Computed values

| compound | symmetry | case | theory | remark | result | measured |
|---|---|---|---|---|---|---|
| Föppl-structure LiO | - | -3% biaxial strain in the (10-10) plane | HSE06 hybrid DFT | - | calculated smallest direct gap 4.843 eV; energy difference ΔE with respect to the unstrained lattice 9.553 meV atom⁻¹; mean biaxial stress (tension positive) -6.229 GPa | unstrained LiO (P63/mmc): optical gap = 3.0 eV (powder, 295 K, UV/Vis diffuse reflectance) |
| ordered Mg₀.₅Zn₁.₅MnSSe₂ | Cm, monoclinic | - | PET-OMat-S+D3(BJ) (machine-learned potential) | without LO-TO splitting | highest-frequency Γ mode without LO–TO splitting 348 cm-1 | - |
| S₂Sn | P2₁/c, monoclinic | -3% biaxial strain in the (100) plane | HSE06+D3 | - | a-axis lattice constant 6.455 Å; b 8.565 Å; c lattice constant 6.203 Å; calculated density 3.605 g/cm^3; mean nearest-neighbour (NN) spacing 2.389 Å; min. Sn–1NN distance 2.381 Å | unstrained S2Sn (hexagonal, P-3m1): density = 4.5 g/cm³ |
| C₈H₆BrN₃O₂ | P1̄, triclinic | at 4 GPa | r2SCAN+D3(BJ) | - | a-axis lattice constant 4.339 Å; c lattice constant 9.170 Å; calculated density 2.349 g/cm^3; mean nearest-neighbour (NN) spacing 1.214 Å; longest center-to-vertex distance in the N coordination polyhedron 1.421 Å; relative volume change -15.32 % | - |
| TiCr5Ga2 | P-4m2 | +3% uniaxial strain along [100] | DFT-LDA | - | average DOS within approximately ±0.2 eV of the Fermi level 0.816 states/eV per atom | - |
| AsCaMgPSr | Cmc2₁, orthorhombic | +3.6% biaxial strain in the (100) plane, other dimensions held | DD-PBE0 | - | calculated band gap 1.81 eV | - |
| AlGa₄InP₆ | Pmm2, orthorhombic | - | GFN1-xTB (tight binding) | - | incompressibility 72 GPa | - |
| Y6Ir3CoNi2Zn3 | Imm2 | -1.5% uniaxial strain along [001] | DFT (PBEsol) | - | average DOS within approximately ±0.4 eV of the Fermi level 0.678 states/eV per atom; energy difference ΔE with respect to the unstrained lattice 1.586 meV atom⁻¹; uniaxial normal stress (compression negative) -1.733 GPa | - |
| Li2AlBSe4 | I-4 | - | r2SCAN meta-GGA | without LO-TO splitting | highest-frequency Γ mode without LO–TO splitting 559 cm-1 | - |
| Ir₂MnTa | Pmmm, orthorhombic | - | DFT-LDA | not the ground state | magnetic moment 0.00 μB per atom | - |
| CsCaBi | P4/nmm | at 3 GPa | SG4 | - | conduction-band effective mass 0.17 m₀ | - |
| MgCdHg2Se4 | P3m1 | P3m1 order with 30% unlike pairs | PET-OMat-S (machine-learned potential) | - | Debye temperature from elastic constants 170.8 K | - |
| Au₂Mo | Cmcm, orthorhombic | - | N12 | - | E_form 0.30 eV atom⁻¹ | - |
| CuScSeTe | R3m, rhombohedral | -1.5% uniaxial strain along [11-20] | r2SCAN meta-GGA | - | cell volume per atom 27.0 Å³ per atom | - |
| FeSc₂Si₂ | Immm, orthorhombic | - | r2SCAN meta-GGA | - | calculated density 4.219 g/cm^3; mean nearest-neighbour (NN) spacing 2.498 Å; a-axis lattice constant 3.864 Å; b 4.957 Å; c lattice constant 8.299 Å; ⟨d⟩ from the Sc site to its 15 NNs 3.031 Å | - |
| AlGd₂NSm | P4/mmm, tetragonal | - | HSE06 hybrid DFT | - | calculated band gap 0.00 eV | - |
| β-Mn-type Al₂CMo₃ | - | +1.6% uniaxial strain along [111] | DFT (PBEsol) | - | cell volume per atom 13.3 Å³ per atom | - |
| ordered Ga₀.₈Al₀.₂As₀.₄Sb₀.₆ | Imm2, orthorhombic | - | HSE06 hybrid DFT | - | longest center-to-vertex distance in the As coordination polyhedron 2.514 Å | - |
| HgPb₂Se₃SnTe | Pm, monoclinic | at 3 GPa | mBEEF | - | average DOS within approximately ±0.2 eV of the Fermi level 0.160 states/eV per atom | - |
| AsB₆P₅ | Cm, monoclinic | +1.12% shear strain between [001] and [010] | r2SCAN meta-GGA | - | calculated smallest direct gap 1.537 eV | - |
| NiRhTi₄ | P4/mmm, tetragonal | -1% biaxial strain in the (001) plane | r2SCAN meta-GGA | - | calculated band gap 0.00 eV | - |
| IrMn3Ag2 | Pm | - | DFT (PBEsol) | - | a-axis lattice constant 4.626 Å; b 4.521 Å; c lattice constant 4.761 Å; calculated density 10.92 g/cm^3; mean nearest-neighbour (NN) spacing 2.634 Å; angle between the a and c axes of the conventional cell 119.0 deg | - |
| MgSnS3 | R-3 | - | rev-vdW-DF2 | - | conduction-band effective mass 0.15 m₀ | - |
| AsCaPd | P6̄m2, hexagonal | - | DFT (PBEsol) | - | cell volume per atom 20.5 Å³ per atom | - |